First-principles data

GaB₂P₃ [No. 156]
functional: HISS
incompressibility: 139 GPa

KLa₂RuO₆ [No. 12]
functional: DFT-PBEsol
remark: not the ground state
directionally averaged hole effective mass (harmonic mean): 3.042 m_e
maximum spin magnetic moment on a single atom: 1.658 Bohr magnetons

manganese metal [No. 166], -1% equibiaxial strain in (0001)
functional: MEAM (force field)
V/N: 12.4 Å³/atom
experimental value: unstrained Mn (I-43m): volume = 12.20 Å³/atom (diffraction)

CsLi₂Sb [No. 166]
functional: DFT-PBEsol
D_calc: 3.574 g/cm³
mean nearest-neighbour (NN) spacing: 2.941 angstrom
a-axis lattice constant: 4.773 angstrom
length of lattice vector c: 18.97 angstrom
average distance from the Sb site to its 6 nearest neighbors: 2.771 angstrom

ordered Al₀.₅In₁.₅O₃ [No. 146]
functional: DFT-PBEsol
remark: doubtful
directionally averaged hole effective mass (harmonic mean): 2.674 m_e

ordered In₀.₇₅Ga₀.₂₅Se₀.₅S₀.₅ [No. 160], at 1.5 gigapascals
functional: rVV10
minimum optical phonon frequency ω_min at the Γ point (imaginary modes negative): 26.26 cm^-1

Hf2N2Se [Immm]
functional: DFT (r2SCAN)
a-axis lattice constant: 3.564 angstrom
unit-cell parameter b: 4.107 angstrom
length of lattice vector c: 11.85 angstrom
D_calc: 8.886 g/cm³
mean nearest-neighbour (NN) spacing: 2.249 angstrom

ordered In₀.₈Ga₀.₂P₀.₆Sb₀.₄ [No. 160]
functional: DFT (r2SCAN)
a-axis lattice constant: 4.293 angstrom
length of lattice vector c: 53.09 angstrom
D_calc: 5.087 g/cm³
mean nearest-neighbour (NN) spacing: 2.588 angstrom
minimum first-shell distance around Sb: 2.649 angstrom
longest Sb–neighbour distance in the first coordination sphere: 2.820 angstrom

Sc3Bi2 [R-3m]
functional: DFT (r2SCAN)
remark: without LO-TO splitting
highest Γ-point phonon frequency: 258 cm^-1

MgSbTe₂Br [No. 12]
functional: DFT (LDA)
remark: doubtful: it includes the strain energy of another functional's geometry
E_form: -0.67 eV/atom

ordered Mg₀.₅Zn₀.₅Se [No. 160]
functional: r2SCAN+rVV10
remark: doubtful: it includes the strain energy of another functional's geometry
E_form: -1.12 eV/atom

HfTaVSi6 [P2]
functional: DFT (r2SCAN)
λep: 0.251
electronic MFP λe (T = 300 K): 13.76 nm

BaMgO2 [P4/nmm]
functional: AM05
remark: doubtful: the cell is unstable against strain in DFT
elastic stiffness c11: 97.28 GPa
elastic stiffness c12: 170.1 GPa
elastic stiffness c13: 41.94 GPa
elastic stiffness c33: 166.6 GPa
elastic stiffness c44: 39.75 GPa

TaAu₅ [No. 189]
functional: DFT (r2SCAN)
near-Fermi-level density of states (DOS, window half-width ≈ 0.2 eV): 0.356 states/eV per atom
isotropically averaged Drude plasma energy: 4.353 eV
intraband plasma energy for polarisation parallel to the basal plane: 4.471 eV
c-axis Drude plasma frequency: 4.106 eV
(ρλ)_avg over directions: 16.89 10⁻¹⁶ Ω m²
in-plane ρ0 × λ (⊥ c): 16.18 10⁻¹⁶ Ω m²

LuGe₂TaO₈ [No. 82]
functional: B3LYP
computed Eg: 5.39 eV

Cd₂HgBeS₄ [No. 25]
functional: r2SCAN0+SOC
V/N: 21.9 Å³/atom

Ga₂AlBAs₄ [No. 160]
functional: DFT-PBEsol
minimum optical phonon frequency ω_min at the Γ point (imaginary modes negative): 51.81 cm^-1
mean phonon thermal conductivity κph at a temperature of 300 K: 18.42 W/m-K
κ_lat ⊥ c at 300 K: 19.86 W/m-K
average lattice thermal conductivity of the isotopically pure crystal at 300 K: 18.71 W/m-K

CaMnSi₂O₆ [No. 148], -3% strain along [112̄0], no Poisson relaxation
functional: r2SCAN+rVV10
magnetic moment per atom: 0.50 μB per atom

ordered ZnSe₀.₂₅S₀.₅Te₀.₂₅ [No. 8], uniaxial strain ε = +1.2% along [100]
functional: hybrid DFT (HSE06)
a-axis lattice constant: 15.06 angstrom
unit-cell parameter b: 4.002 angstrom
length of lattice vector c: 6.947 angstrom
D_calc: 4.796 g/cm³
mean nearest-neighbour (NN) spacing: 2.411 angstrom
minimum first-shell distance around Se: 2.451 angstrom

ordered BeHgS₀.₅Te₁.₅ [No. 25], -2% equibiaxial strain in (001)
functional: DFT (r2SCAN)
remark: without LO-TO splitting
highest Γ-point phonon frequency: 501 cm^-1

ordered Hf₁.₅Ti₀.₅Sn [No. 42]
functional: DFT (r2SCAN)
Debye temperature (elastic): 291.2 K

RuNiMgGa [No. 216]
functional: HISS
computed Eg: 0.00 eV

AuRh₃ [No. 187], keeping the IrRh₃ lattice
functional: DFT (r2SCAN)
mean nearest-neighbour (NN) spacing: 2.624 angstrom
average distance from the Au site to its 12 nearest neighbors: 2.744 angstrom

Mn₃PtN antiperovskite
functional: hybrid DFT (HSE06)
remark: not the ground state
V/N: 13.2 Å³/atom
experimental value: volume = 12.53 Å³/atom (diffraction)

Hg₃Al₃S₃I₂Br [No. 157]
functional: DFT-PBEsol
longitudinal sound velocity vl (polycrystalline): 2.407 km s⁻¹
vt (polycrystal): 1.342 km s⁻¹
Debye temperature (elastic): 146.4 K

SrBe2PAs [I4mm]
functional: PBEsol on HSE06 bands+SOC
isotropically averaged electron mobility μe at 300 K: 54.71 cm²/Vs
electron mobility in the ab plane at 300 K: 69.67 cm²/Vs
electron mobility along the c axis at 300 K: 24.80 cm²/Vs
hole mobility μh at 300 K (averaged over directions): 85.36 cm²/Vs
in-plane (ab) hole mobility at 300 K: 114.8 cm²/Vs
mobility of holes in the c direction at 300 K: 26.52 cm²/Vs

VTiCN [No. 166]
functional: DFT (r2SCAN)
V/N: 9.3 Å³/atom

V₄C [No. 141]
functional: PET-OMat-S (machine-learned potential)
V/N: 11.9 Å³/atom

HfReSi [No. 189]
functional: DFT (r2SCAN)
V/N: 15.7 Å³/atom

Sr₄SnAs [No. 63]
functional: PBEsol0
V/N: 34.7 Å³/atom

ordered Sn₀.₃₇₅Si₀.₁₂₅Ge₀.₅ [No. 8], at 1 gigapascals
functional: hybrid DFT (HSE06)
near-Fermi-level density of states (DOS, window half-width ≈ 0.2 eV): 0.036 states/eV per atom

MnFe₃Ag₂Al₆ [No. 107]
functional: DFT (r2SCAN)
remark: doubtful
incompressibility: 117 GPa